Simulation summary

MACE-MPA-0 (machine-learned potential) gives orthorhombic Sc₅InN₆ [Cmmm] (-2% (001) biaxial strain) an energy difference ΔE with respect to the unstrained lattice of 12.95 meV atom⁻¹ and a mean in-plane stress σ∥ (positive = tensile) of -9.380 GPa.
PET-MAD-S 1.6 (machine-learned potential) gives cubic LiPb₂O₆I [Fm3̄m] (+1.5% (111) biaxial strain) an energy difference ΔE with respect to the unstrained lattice of 2.907 meV atom⁻¹ and a mean in-plane stress σ∥ (positive = tensile) of 2.268 GPa.
r²SCAN+rVV10 predicts that hexagonal B₂NP [P6̄m2] has a mh* (harmonic average over directions) of 0.120 m_0, a Hill-averaged shear modulus GH of 46.61 GPa, a VRH-averaged elastic modulus E of 120.1 GPa, an elastic tensor component C11 of 459.9 GPa and an elastic tensor component C12 of 229.1 GPa.
PET-MAD-S 1.6 (machine-learned potential) gives Cd5HgSe2Te4 [P3m1] a V/N of 33.1 Å^3/atom.
DFT (r2SCAN) gives orthorhombic lead chloride a computed band-gap energy of 4.31 eV. Experimentally, PbCl2 (Pnma) has a band gap of 4.88 eV (orthorhombic, 298 K).
DFT (PBE) predicts that trigonal MnZn₄S₅ [P3m1] (+3% shear deformation between [0001] and [11̄00]) has a ⟨dNN⟩ of 2.364 Å, a shortest S–neighbor distance in the first coordination shell of 2.357 Å and a first-shell S bond distance (max.) of 2.410 Å.
LAK predicts that monoclinic Ga₂NSb [Pm] has a computed band-gap energy of 0.00 eV.
PBEsol+D3(BJ) gives α-LiAlO2 [R-3m] (+1.5% biaxial strain in the (0001) plane) an electron effective mass of 0.51 m_0.
DFT (PBEsol) gives 2H-silicon carbide [P6₃mc] (initial structure: wurtzite) a total (electronic + ionic) dielectric constant of 10.6. In experiments on SiC (hexagonal, P63mc), the static permittivity is 10 (300 K).
HSE06@PBE gives ZnCdIn4Se8 [C2] (+1% uniaxial strain along [001], other dimensions held) a computed lowest direct bandgap of 1.738 eV.
PBE+D3(BJ) predicts that NiBr2 [R-3m] has a maximum local spin moment of 1.367 μB. As measured, it has an ordered moment of 2 μB (for Ni).
revPBE predicts that a 2D sheet of vanadium disulfide (remark: doubtful) has a net magnetization of 0.22 μB per atom.
DFT (PBEsol) gives Ba2ZrTiO6 [P4/mmm] (-1.5% uniaxial strain along [001], other dimensions held) a ⟨dNN⟩ of 2.157 Å, a shortest O–neighbor distance in the first coordination shell of 1.907 Å and a first-shell O bond distance (max.) of 2.092 Å.
DFT (PBE) gives trigonal lithium niobate (+2.4% strain along [112̄0], no Poisson relaxation) a computed band-gap energy of 3.48 eV. When unstrained LiNbO3 (R3c) is measured, the optical gap is 3.7 eV (298 K).
mBJ predicts that monoclinic Zn₄S₃Se [Pm] (+0.75% uniaxial strain parallel to [001]) has an electron effective mass of 0.25 m_0.
MACE-MPA-0 (machine-learned potential) predicts that tetragonal RhCoAl₂ [P4/mmm] (+1.5% strain along [100], no Poisson relaxation) has a softest optical mode frequency at q = 0 (negative if unstable) of 158.3 cm-1.
HSE06@PBE predicts that cubic ruthenium monosilicide [F4̄3m] has a computed lowest direct bandgap of 0.364 eV. Experiment gives RuSi (P213) a band gap of 0.26 eV (electrical transport).
DFT (PBE) gives Sr3Ti2ZrO9 [P4/mmm] (at 8 GPa) a V/N of 12.5 Å^3/atom.
HSE06@PBE predicts that rhombohedral alumina [R3̄c] (using the Ga₂O₃ cell parameters) has a computed band-gap energy of 5.83 eV. When unstrained Al2O3 (α (sapphire), R-3c) is measured, the band gap is 8.8 eV.
PET-MAD-S 1.6+D3(BJ) (machine-learned potential) gives tetradymite-type Bi₂Se₂Te (+0.8% uniaxial strain parallel to [112̄0]) a V/N of 30.8 Å^3/atom. As measured, unstrained Bi2Se2Te (R-3m) has a volume of 29.43 Å³/atom (diffraction).
DFT (PBE) predicts that rhombohedral AgCrSSe [R3m] (under 6 GPa pressure) has a volume change of -7.038 %.
PET-OMAD-S (machine-learned potential) gives orthorhombic hafnium silicate [Cmmm] (-3% (001) biaxial strain) a V/N of 9.7 Å^3/atom. Experimentally, unstrained HfSiO4 (I41/amd) has a volume of 10.73 Å³/atom (diffraction).
PET-OMAD-S (machine-learned potential) predicts that orthorhombic Mg₂HgSe₂S [Cmc2₁] (remark: without LO-TO splitting) has a highest-frequency Γ mode without LO–TO splitting of 338 cm-1.
DFT (PBEsol) gives Ta6CN2 [C2/m] (+1.2% biaxial strain in the (001) plane) a near-Fermi-level density of states (DOS, window half-width ≈ 0.2 eV) of 0.389 states/eV per atom, an energy difference ΔE with respect to the unstrained lattice of 4.192 meV atom⁻¹ and a mean in-plane stress σ∥ (positive = tensile) of 4.552 GPa.
CHGNet 0.3.0 (machine-learned potential) gives hexagonal Ni₃GeS₄O [P6̄m2] a V/N of 15.4 Å^3/atom.
DFT (PBEsol) predicts that In4Sb3As [P3m1] has a crystal density of 5.658 g/cm³, a ⟨dNN⟩ of 2.750 Å, a lattice parameter a of 4.525 Å, a unit-cell parameter c of 14.89 Å and an average Sb-site bond length (4 nearest neighbors) of 2.804 Å.
SevenNet-l3i5 (machine-learned potential) gives tetragonal KLaSn₂O₆ [P4/mmm] (remark: without LO-TO splitting) a highest-frequency Γ mode without LO–TO splitting of 686 cm-1.
SevenNet-l3i5+D3(BJ) (machine-learned potential) predicts that trigonal InGa₃Te₄ [P3m1] has a formation enthalpy of -0.29 eV per atom.
DFT (PBEsol) predicts that rhombohedral Ga₃AlO₆ [R3] (-0.8% (0001) biaxial strain) has a mh* (harmonic average over directions) of 1.391 m_0, an energy difference ΔE with respect to the unstrained lattice of 1.896 meV atom⁻¹ and a mean in-plane stress σ∥ (positive = tensile) of -4.016 GPa.
DFT (r2SCAN) gives Ba2SrTi3O9 [Cmmm] (+2% biaxial strain in the (001) plane) a V/N of 12.9 Å^3/atom.
AM05 predicts that hexagonal tin dioxide [P6₂22] has an electron effective mass of 0.40 m_0. In experiments on SnO2 (P42/mnm), the electron mass is 0.3 m_e (density-of-states).
DFT (PBEsol) gives monoclinic PbCdS₂ [Cm] a V/N of 22.6 Å^3/atom.